Crystal & Symmetry & System & Functional & Remark & Result & experimental value \\
\hline
orthorhombic WO2 & Pnma & - & r2SCAN+U & - & E_f -1.92 eV/atom & WO2 (P21/c): formation enthalpy = -570 kJ/mol (298 K) \\
CoBe7 & Fm-3m & - & r²SCAN & - & E_f -0.04 eV/atom & - \\
LuNi2B2C (lutetium nickel borocarbide) & I4/mmm & - & linear response in r2SCAN & - & EPC constant λ 1.15 & electron–phonon coupling constant = 1.14 (single crystal, by McMillan's formula, from Tc and the Debye temperature) \\
hexagonal magnesium diboride & - & wavelength: 633, thickness: 10 & r²SCAN & - & plasma energy (minimum over polarisation directions) 6.74 eV; second-largest principal plasma energy ħω_p as a fraction of the largest 1; reflectance R at λ = 633 nm 69 %; plasmonic FOM (−Re ε/Im ε) at 633 nm 1.34; CIE L* 78; a* 6 & - \\
Ba2Ni2Cu intermetallic & P-3m1 & spin-orbit: if heavy & r2SCAN with the coupling to phonons & - & electronic heat capacity coefficient calculated with r2SCAN, after any correction for spin-orbit interaction 7.88 mJ/(mol K²) & - \\
LiAg4 intermetallic & I4/m & - & r²SCAN & - & resistivity ρ at 300 K 3.6 micro-ohm cm & - \\
In2TeO6 & P42/mnm & - & r²SCAN & - & V/N 12.4 Å³ per atom & - \\
zinc tin oxide ZnSnO2 & P21/c & - & r²SCAN & - & calculated Kane parameter E_p for the transition across the lowest direct bandgap 3.17 eV & - \\
LaAlN2 & P3121 & - & HSEsol & - & calculated E_g 3.60 eV & - \\
gallium selenide Ga2Se5 & I4/m & - & r2SCANh & without LO-TO splitting & ω_max(Γ) 295 cm-1 & - \\
lead iron oxide PbFe2O4 & Ama2 & - & r2SCAN+U & - & ρ 5.84 g/cm^3; energy relative to the most stable decomposition products 46 meV/atom & - \\
Mg3Se2S & P63/mmc & - & HSE06 & - & minimum vertical separation between the two lowest conduction bands near the CBM (HSE06, up to 5 eV) 0.11 eV; limited electron density-of-states effective mass (HSE06) 1.00 mₑ & - \\
Si2Te3 & R-3m & - & r2SCAN+D4 & - & modulus of rigidity 12 GPa; modulus of elasticity 32 GPa & - \\
lithium copper oxide LiCuO2 & I41/amd & - & r2SCAN+U & - & V/N 9.1 Å³ per atom & - \\
TmGeO & R-3m & - & Meep, on r2SCAN with the gap of HSE06 & - & extinction ratio of the wire grid at 365 nm 25.2 dB; wire-grid polarizer transmittance at 365 nm 65 % & - \\
Hf2TaC2P & P63mc & - & r²SCAN & - & bulk elastic modulus 228 GPa & - \\
bismuth titanium fluoride BiTiF7 & P21 & - & r²SCAN & - & static dielectric constant ε_0 18.9 & - \\
chalcopyrite Ga0.5Al0.5As & I-42d & - & r2SCAN+rVV10 & - & ρ 4.52 g/cm^3; energy relative to the most stable decomposition products 4 meV/atom; cohesive energy 3.74 eV/atom & - \\
NaBi4Mg2O4F9 & Cc & - & a calculation of effective masses (r2SCAN on HSE06's structure, without spin-orbit coupling) & - & electron effective mass for density of states calculations 0.74 mₑ; density of states effective mass of holes m_dh 6.64 mₑ; avg. m_h* 9.21 mₑ; minimum interband spacing to the next-higher band over near-edge electron states 0.12 eV; m*_e along the lightest axis 0.43 mₑ; heaviest principal electron mass 5.66 mₑ & - \\
magnesium aluminum niobium oxide MgAl2Nb4O10 & Pnnm & (110) face & r²SCAN & - & surface energy per unit area 1.82 J/m² & - \\
Ta2ReAu3 & P4/nmm & - & r²SCAN & - & V/N 16.9 Å³ per atom & - \\
TiSb (titanium monoantimonide) & P63/mmc & - & r²SCAN & - & bulk elastic modulus 86 GPa & - \\
Be3B8O6N6 & Pmm2 & temperature: 300 & r²SCAN & - & lattice thermal conductivity κ_L in the c direction at 300 K from the phonon BTE with the r2SCAN functional 9.32 W/m·K & - \\
Zr6ON2 & Pnnm & - & r²SCAN & - & E_f -1.55 eV/atom & - \\